r2SCAN predicts that tetragonal ordered Ba0.5Sr0.5Ga3Al in No. 99 has a mean atomic volume of 22.0 Å³/atom.

MACE-MPA-0 (machine-learned potential) gives cubic MnCdAl4O8 in No. 216 a mean atomic volume of 10.6 Å³/atom.

MACE-MPA-0 (machine-learned potential) predicts that triclinic Hf2Nb2TaTi3C8 in No. 1 has a mean atomic volume of 11.2 Å³/atom.

HSE06 gives AgGaS2O8 in C2/m a mean atomic volume of 13.1 Å³/atom.

MACE-MPA-0 (machine-learned potential) gives monoclinic Hf3Ta3W2C8 in No. 10 a mean atomic volume of 11.4 Å³/atom.

r2SCAN predicts that orthorhombic SrPb3V2O8 in No. 38 has a mean atomic volume of 13.4 Å³/atom.

r2SCAN predicts that Mg2Mo4NiRh5 in I4/mmm has a mean atomic volume of 14.4 Å³/atom.

Experiment gives SrNbO3 (Pnma) a volume of 13.07 Å³/atom (diffraction). MACE-MPA-0 (machine-learned potential) predicts that rhombohedral SrNbO3 in No. 167 has a mean atomic volume of 13.4 Å³/atom.

r2SCAN gives monoclinic AuAg6Zn2 in No. 12 a mean atomic volume of 16.6 Å³/atom.

Experimentally, LaGaO3 (Pnma) has a volume of 11.74 Å³/atom (diffraction). r2SCAN predicts that LaGaO3 in Imma has a mean atomic volume of 11.8 Å³/atom.

PET-MAD-S 1.6 (machine-learned potential) gives orthorhombic PtBiSe in No. 31 a mean atomic volume of 24.0 Å³/atom.

r2SCAN predicts that hexagonal MoRu7 in No. 187 has a mean atomic volume of 13.8 Å³/atom.

r2SCAN gives Ni3SiGe3 in Cm a mean atomic volume of 13.9 Å³/atom.

rigid-ion Morse (force field) predicts that monoclinic Sr2ZrSnO6 in No. 14 has a mean atomic volume of 13.7 Å³/atom.

PBEsol gives monoclinic ordered Cd0.8Mg0.2S0.6Te0.4 in No. 8 a mean atomic volume of 27.9 Å³/atom.

HSE06+D3 predicts that SnWMoS6 in Cm has a mean atomic volume of 19.7 Å³/atom.

GFN1-xTB (tight binding) predicts that orthorhombic ordered Hf0.125Zr0.125Ti0.75N in No. 69 has a mean atomic volume of 9.4 Å³/atom.

rVV10 predicts that orthorhombic dichlorodioxomolybdenum(VI) in No. 26 has a mean atomic volume of 24.3 Å³/atom.

Experimentally, CdGeO3 (C2/c) has a volume of 12.98 Å³/atom (diffraction). AM05 predicts that CdGeO3 ilmenite in R-3 has a mean atomic volume of 11.5 Å³/atom.

r2SCAN predicts that tetragonal CsCO in No. 139 has a mean atomic volume of 21.6 Å³/atom.

Measurements on MgTe (P63mc) find a volume of 33.00 Å³/atom (diffraction). r2SCAN predicts that MgTe in Fm-3m has a mean atomic volume of 26.3 Å³/atom.

Stillinger-Weber (force field) predicts that orthorhombic ordered Cd0.25Hg0.75S0.5Te0.5 in No. 38 has a mean atomic volume of 29.1 Å³/atom.

r2SCAN gives monoclinic Ga8Al2N4As3P3 in No. 6 a mean atomic volume of 17.2 Å³/atom.

PBEsol predicts that tetragonal MnAu5In in No. 123 has a mean atomic volume of 18.5 Å³/atom.

r2SCAN predicts that monoclinic ordered Sc0.25In0.5Ga0.25N in No. 12 has a mean atomic volume of 11.5 Å³/atom.

r2SCAN+SOC predicts that orthorhombic Ru2CuAl3 in No. 51 has a mean atomic volume of 13.2 Å³/atom.

When YPo (Fm-3m) is measured, the volume is 30.53 Å³/atom (diffraction). r2SCAN gives YPo in Fm-3m a mean atomic volume of 31.8 Å³/atom.

r2SCAN+D3(BJ) gives Td-tungsten(IV) telluride a mean atomic volume of 26.1 Å³/atom.

PBEsol gives hexagonal La3MnGa3Ge2 in No. 189 (remark: not the ground state) a mean atomic volume of 21.5 Å³/atom.

r2SCAN+rVV10 gives cubic VMnRuZn in No. 216 (remark: doubtful) a mean atomic volume of 13.2 Å³/atom.

PBEsol predicts that monoclinic W3TaNb2Pt6 in No. 12 has a mean atomic volume of 15.4 Å³/atom.

MACE-MPA-0 (machine-learned potential) gives monoclinic Ca2YO3 in No. 12 a mean atomic volume of 14.6 Å³/atom.